We ran rev-vdW-DF2 on BaCaPb (space group P4/nmm, no. 129) and found that its cell volume per atom is 40.9 Å³/atom.
When BaN3Br (space group P21/m, no. 11) is calculated with MACE-MPA-0 (machine-learned potential), the cell volume per atom is 21.5 Å³/atom.
When CsHSe (space group R3m, no. 160) is calculated with PET-OMat-S (machine-learned potential), the cell volume per atom is 35.9 Å³/atom.
We ran DFT-PBEsol on CaAuZn2Ga (space group Fmm2, no. 42) and found that its cell volume per atom is 19.1 Å³/atom.
We ran DFT-HSE06 on LuYO4 (space group Cm, no. 8) and found that its cell volume per atom is 12.5 Å³/atom.
When ordered GaAs0.5Sb0.5 (space group I-42d, no. 122) is calculated with DFT-r2SCAN, the cell volume per atom is 25.6 Å³/atom.
We ran PET-OMAD-S+D3(BJ) (machine-learned potential) on Ca3Mg6SbP2As3 (space group P31m, no. 157) and found that its cell volume per atom is 22.0 Å³/atom.
We ran DFT-r2SCAN on TiPtNiZn (space group I-4m2, no. 119) and found that its cell volume per atom is 13.5 Å³/atom.
We ran N12 on Zr2Ni3 (space group Cmce) and found that its cell volume per atom is 15.0 Å³/atom.
We ran r2SCAN+D3(BJ) on Pd8Cd3Ga (space group P1) and found that its cell volume per atom is 15.6 Å³/atom.
We ran DFT-r2SCAN on KNaCd2Sb2 (space group P-3m1) and found that its cell volume per atom is 30.3 Å³/atom.
When Mg2Hg2STe3 (space group Cm, no. 8) is calculated with PET-OMat-S (machine-learned potential), the cell volume per atom is 33.0 Å³/atom.
We ran rVV10 on Sn2TeS6 (space group P-31m, no. 162) and found that its cell volume per atom is 24.3 Å³/atom.
When Rb3AuI2 (space group I4/mmm, no. 139) is calculated with r2SCAN+D4, the cell volume per atom is 47.4 Å³/atom.
When Pt (space group Fm-3m) is calculated with EAM (force field), the cell volume per atom is 15.7 Å³/atom. Experiment gives it a volume of 15.08 Å³/atom (diffraction).
When Zr6C5O (space group C2/m, no. 12) is calculated with DFT-r2SCAN, the cell volume per atom is 12.9 Å³/atom.